{"compound": "LiAgCl2", "space_group": "P4/mmm", "method": "PBE", "frequency of the lowest Γ-point optical mode (negative values denote imaginary frequencies) [1/cm]": -50.82}
{"compound": "VMn5Co4", "space_group": "P4/mmm", "method": "PET-OMat-S (machine-learned potential)", "frequency of the lowest Γ-point optical mode (negative values denote imaginary frequencies) [1/cm]": 75.57}
{"compound": "Li2Mg4CoAu", "space_group": "R-3m", "method": "MACE-MPA-0 (machine-learned potential)", "frequency of the lowest Γ-point optical mode (negative values denote imaginary frequencies) [1/cm]": 72.66}
{"compound": "Zr2Nb3C2N3", "space_group": "R3m", "method": "PET-OMat-S (machine-learned potential)", "frequency of the lowest Γ-point optical mode (negative values denote imaginary frequencies) [1/cm]": 92.37}
{"compound": "TiNb4C2N3", "space_group": "R3m", "method": "PET-MAD-S 1.6 (machine-learned potential)", "frequency of the lowest Γ-point optical mode (negative values denote imaginary frequencies) [1/cm]": 87.55}
{"compound": "delafossite copper indium oxide", "system": "under biaxial strain of +1% in the (10-10) plane, other dimensions fixed", "method": "PET-OMat-S (machine-learned potential)", "frequency of the lowest Γ-point optical mode (negative values denote imaginary frequencies) [1/cm]": 124.1}
{"compound": "HfZrTi2O8", "space_group": "I-4", "system": "using the HfZrGe2O8 cell parameters", "method": "PBE", "frequency of the lowest Γ-point optical mode (negative values denote imaginary frequencies) [1/cm]": 122.9, "ε∞ (isotropic average)": 5.859}
{"compound": "GaAlSeS", "space_group": "P3m1", "system": "+2.4% biaxial strain in the (0001) plane", "method": "PBE+D3(BJ)", "frequency of the lowest Γ-point optical mode (negative values denote imaginary frequencies) [1/cm]": 24.63}
{"compound": "GeSi2", "space_group": "C2/m", "system": "-3% biaxial strain in the (001) plane", "method": "PET-MAD-S 1.6 (machine-learned potential)", "frequency of the lowest Γ-point optical mode (negative values denote imaginary frequencies) [1/cm]": 107.5}
{"compound": "ordered GaTe0.5Se0.5", "space_group": "R3m", "system": "+2% (0001) biaxial strain", "method": "LDA", "frequency of the lowest Γ-point optical mode (negative values denote imaginary frequencies) [1/cm]": 49.65}
{"compound": "SrHgPI", "space_group": "Pmm2", "system": "using the SrHgPBr cell parameters", "method": "r2SCAN+D3(BJ)-ATM", "frequency of the lowest Γ-point optical mode (negative values denote imaginary frequencies) [1/cm]": 22.81}
{"compound": "α-trigermanium tetranitride", "system": "-1.6% (0001) biaxial strain", "method": "r2SCAN", "frequency of the lowest Γ-point optical mode (negative values denote imaginary frequencies) [1/cm]": 116.0, "ε∞ (isotropic average)": 4.729, "n∞ (orientational average)": 2.175, "ne − no": 0.024, "lab value": "unstrained Ge3N4 (Fd-3m): refractive index 2.4 (Brillouin scattering combined with laser ultrasonics)"}
{"compound": "ordered Mg0.5Zn0.5O", "space_group": "P3m1", "method": "PBE", "frequency of the lowest Γ-point optical mode (negative values denote imaginary frequencies) [1/cm]": 129.8, "ε∞ (isotropic average)": 3.765, "n∞ (orientational average)": 1.940}
{"compound": "WMo3S8", "space_group": "P-6m2", "method": "PET-OMat-S+D3(BJ) (machine-learned potential)", "frequency of the lowest Γ-point optical mode (negative values denote imaginary frequencies) [1/cm]": 17.56}
{"compound": "L10 PtPd", "space_group": "P4/mmm", "system": "under biaxial strain of +1.5% in the (001) plane, other dimensions fixed", "method": "PET-OMat-S (machine-learned potential)", "frequency of the lowest Γ-point optical mode (negative values denote imaginary frequencies) [1/cm]": 130.9}
{"compound": "In2PAs", "space_group": "P-4m2", "system": "+6.75% shear strain between [001] and [100]", "method": "PBEsol", "frequency of the lowest Γ-point optical mode (negative values denote imaginary frequencies) [1/cm]": 55.07}
{"compound": "ZnZrSb2", "space_group": "R3m", "method": "PET-OMAD-S (machine-learned potential)", "frequency of the lowest Γ-point optical mode (negative values denote imaginary frequencies) [1/cm]": 21.28}
{"compound": "bismuth antimonate (BiSbO4)", "space_group": "Cmmm", "method": "MACE-MPA-0 (machine-learned potential)", "frequency of the lowest Γ-point optical mode (negative values denote imaginary frequencies) [1/cm]": 82.71}
{"compound": "RuCo5Cu", "space_group": "P-6m2", "method": "SevenNet-l3i5 (machine-learned potential)", "frequency of the lowest Γ-point optical mode (negative values denote imaginary frequencies) [1/cm]": 30.10}
{"compound": "LiScS2", "space_group": "R-3m", "system": "-2% (0001) biaxial strain", "method": "PET-OMAD-S+D3(BJ) (machine-learned potential)", "frequency of the lowest Γ-point optical mode (negative values denote imaginary frequencies) [1/cm]": 220.6}
{"compound": "cadmium metastannate (CdSnO3)", "space_group": "R32", "method": "MACE-MPA-0 (machine-learned potential)", "frequency of the lowest Γ-point optical mode (negative values denote imaginary frequencies) [1/cm]": 75.11}
{"compound": "ordered Mg0.25Zn0.75O", "space_group": "P3m1", "method": "MACE-MPA-0 (machine-learned potential)", "frequency of the lowest Γ-point optical mode (negative values denote imaginary frequencies) [1/cm]": 73.14}
{"compound": "ordered Ge0.2Si0.8C", "space_group": "R3m", "method": "PET-OMat-S (machine-learned potential)", "frequency of the lowest Γ-point optical mode (negative values denote imaginary frequencies) [1/cm]": 131.7}
{"compound": "Ba2RuTaO6", "space_group": "Fm-3m", "method": "PBEsol", "frequency of the lowest Γ-point optical mode (negative values denote imaginary frequencies) [1/cm]": 124.0}